Calculated properties

DFT (r2SCAN) predicts that the NbIr (100) surface (space group Pmma) has an adsorption energy of whole H2O in r2SCAN of -0.97 eV.

r²SCAN+rVV10 gives In2TeS4 (space group I4/m) a density of 4.51 g/cm³, an energy above competing phases of 48 meV/atom and a cohesive energy of 3.38 eV/atom.

the study of a defect (r²SCAN, against HSE06's band edges) gives Ag_Ga in GaTaO4 (space group Pnc2) a defect's formation energy in mid-gap, under the growth that favours it of 2.01 eV.

r²SCAN+rVV10 gives CaHg2Se2S (space group Cmc21) a bulk modulus of 46 GPa.

RPBE gives the (110) surface of bcc Fe (space group Im-3m) (slab: large) an adsorption energy of H by RPBE of -0.58 eV, an adsorption energy of N by RPBE of -1.01 eV and an adsorption energy of H less that of N by RPBE of 0.43 eV.

the study of doping limits (r²SCAN+rVV10, against HSE06's band edges) gives Ga4Se3 (space group Pnnm) a n-type doping limit below the conduction-band bottom of 0.77 eV and a p-type doping limit above the valence-band top of 0.35 eV.

r²SCAN+rVV10 gives the (151) surface of Sc2Al3 (space group Fdd2) a surface energy of 1.5 J/m².

DFT (r2SCAN) predicts that ZrRhGa (space group P-62m) has a bulk modulus of 163 GPa.

DFT (r2SCAN) predicts that the Ta3Os2 (010) surface (space group Cmm2) has a surface energy of 2.9 J/m².

DFT (r2SCAN) predicts that the Ti2Ru (110) surface (space group I4/mmm) has a surface energy of 2.2 J/m².

Measurements on CsCdBr3 (P63/mmc) find an optical gap of 4.1 eV (experimental value quoted from earlier work). hybrid DFT (HSE06) gives CsCdBr3 (space group P63/mmc) a computed band gap of 4.1 eV.

DFT (r2SCAN) gives the (01-15) surface of Hf2Mn3Ni (space group R-3m) a work function of 3.9 eV.

DFT (r2SCAN) gives the (11-21) surface of HfRhGa (space group P-62m) a surface energy of 1.7 J/m².

band alignment in G0W0 (on r²SCAN's bands) predicts that the BaBi2O4 (100) surface (space group C2/m) has an ionisation energy by G0W0 of 5.83 eV, an electron affinity by G0W0 of 1.65 eV, a margin for making hydrogen at pH 7 by G0W0 of 2.37 eV, a margin for making oxygen at pH 7 by G0W0 of 0.58 eV and a limiting margin for splitting neutral water by G0W0 at the most stable face of 0.58 eV.

DFT (r2SCAN) predicts that Sc3GaN (space group Pm-3m) has a phonon-limited resistivity at 300 K along the best direction in r2SCAN of 22.03 μΩ cm, a ratio of the highest to the lowest resistivity by direction in r2SCAN of 1.00, a phonon-limited resistivity at 77 K by Ziman's formula in r2SCAN of 1.85 μΩ cm, a rise of the phonon-limited resistivity with temperature at 300 K in r2SCAN of 0.418 % per K, a Drude lifetime of the electrons at 300 K in r2SCAN of 23.0 fs and a plasma energy in r2SCAN of 3.11 eV.

r²SCAN+rVV10, averaged at 300 K predicts that SrNdAlO4 (space group I4mm) has a mean hole mass of 1.37 mₑ.